First-principles data

compound; space group; system; theory; result; experiment
SrAg₂GeS₃Se; P1; -; DFT (PBEsol); "shear modulus (Hill average) 16.51 GPa; Young's modulus (Hill average) 44.38 GPa; Poisson's ratio (Hill average) 0.344; longitudinal speed of sound in a polycrystal 3.694 km/s; transverse speed of sound in a polycrystal 1.800 km/s; elastic Debye temperature 213.4 K"; -
scheelite-type ScVO₄; -; (110) plane strained biaxially by +1%; DFT (PBEsol); volume 10.3 Å³ per atom; unstrained ScVO4 (I41/amd): volume 11.79 Å³/atom (296 K, diffraction)
Y2ScInN4; I4/mmm; at 3 GPa; hybrid DFT (HSE06); calculated band gap 1.66 eV; -
AgZnInS₃; Cm; -; vdW-DF3-opt1; mean electron mass 0.09 electron masses; -